Simulation summary

At the DFT (PBEsol) level, GeO8SiSn2 [Cmm2, No. 35] shows a unit-cell edge length a of 6.406 Å, a b-axis lattice constant of 6.422 Å, a c of 6.018 Å, a theoretical density of 6.253 g/cm3 and an average nearest-neighbor distance of 1.873 Å.
At the DFT (LDA) level, Nb2O5 [Pmmn, No. 59] shows a mean atomic volume of 13.6 Å^3/atom. As measured, Nb2O5 (C2/c) has a volume of 11.91 Å³/atom (diffraction).
At the GFN1-xTB (tight binding) level, GeSi4 [R3m, No. 160] (+1% strain applied along the [0001] axis) shows a reciprocal of the direction-averaged inverse hole effective mass of 0.275 m₀, a strain energy per atom of 0.926 meV/atom and a longitudinal stress in uniaxial tension (+) or compression (−) of 1.328 GPa.
According to PBEsol+SOC, Si2Sn [P-3m1, No. 164] has a DOS within ~0.2 eV of EF of 0.302 states/eV per atom.
At the DFT (LDA) level, AlGaLa2O6 [C2/m, No. 12] (biaxially strained by -0.5% in the (001) plane) shows a strain energy per atom of 0.821 meV/atom and an average in-plane stress (tensile positive) of -2.112 GPa.
At the DFT (r2SCAN) level, Rh2NiAgAl12 [I4/mmm] shows a mean atomic volume of 14.9 Å^3/atom.
According to PBE+D3(BJ), CdPTe3 [C2/m] has an electron band mass of 0.33 m₀.
According to DFT (PBE), Ag2PbSe4Sn [I-4, No. 82] has an E_form of -0.28 eV per atom.
According to DFT (PBEsol), CaMg2Sb2 [P-3m1] (-1.2% biaxial strain in the (10-10) plane) (remark: doubtful) has a mean electronic dielectric constant ε∞ of 10.74 and an isotropically averaged refractive index n(λ → ∞) of 3.277.
At the SCAN level, CrO12OsW2 [Imm2, No. 44] (remark: doubtful: it includes the strain energy of another functional's geometry) shows an E_form of -1.69 eV per atom.
At the DFT (PBE) level, CdInO4Sc [Imma, No. 74] shows an E_form of -2.13 eV per atom.
According to DFT (PBE), AlB3P4 [P-43m, No. 215] has an electron band mass of 0.36 m₀.
At the DFT (PBEsol) level, NiAs-type STi (-0.8% strain applied along the [0001] axis) shows a mean transverse strain ε_trans of 0.279 %.
According to RPBE, AsGaInP [R3m, No. 160] has a computed bandgap energy of 0.29 eV.
At the DFT (PBEsol) level, Cl6Cs2InLi [R-3m, No. 166] shows an electron band mass of 0.72 m₀.
At the PBE+D3(BJ) level, MoNbSe4 [P-6m2, No. 187] (biaxially strained by -0.8% in the (0001) plane) shows a DOS within ~0.2 eV of EF of 0.463 states/eV per atom, a strain energy per atom of 1.878 meV/atom and an average in-plane stress (tensile positive) of -1.678 GPa.
According to PBE+U, BaCrNO5 [Cm, No. 8] has an E_form of -1.90 eV per atom.
At the CHGNet 0.3.0 (machine-learned potential) level, FeLuO3 [P63cm, No. 185] (uniaxial [0001] strain of -2.4%, laterally clamped) shows a strain energy per atom of 5.716 meV/atom and a longitudinal stress in uniaxial tension (+) or compression (−) of -6.222 GPa.
At the DFT (PBE) level, SnGeSi2O8 [P2/m] (+1.2% biaxial strain in the (001) plane) shows a computed lowest direct bandgap of 1.989 eV.
According to PBE+D3(BJ), Se3TeW2 [P-3m1, No. 164] (ordered P-3m1 structure with 5% unlike-atom pairs) has a theoretical density of 9.696 g/cm3, an average nearest-neighbor distance of 2.569 Å, a unit-cell edge length a of 3.332 Å and a c of 26.08 Å.
According to SevenNet-l3i5 (machine-learned potential), Mg4O7Zn3 [Cm, No. 8] has a mean atomic volume of 9.9 Å^3/atom.
At the DFT (LDA) level, Au3Co3Sn2 [R3m, No. 160] (P = 2 GPa) shows a unit-cell edge length a of 4.081 Å, a c of 26.63 Å, a theoretical density of 13.04 g/cm3, an average nearest-neighbor distance of 2.538 Å, a min. Sn–1NN distance of 2.546 Å and a distance from Sn to its farthest first-shell neighbor of 2.999 Å.
According to DFT (PBEsol), Bi2ClLaO4 [P4/mmm, No. 123] (remark: without LO-TO splitting) has a highest optical phonon frequency at Γ of 505 cm-1.
According to DFT (PBEsol), Ge3Sn [P-3m1, No. 164] (biaxially strained by +1.6% in the (0001) plane) has a strain energy per atom of 5.004 meV/atom and an average in-plane stress (tensile positive) of 2.011 GPa.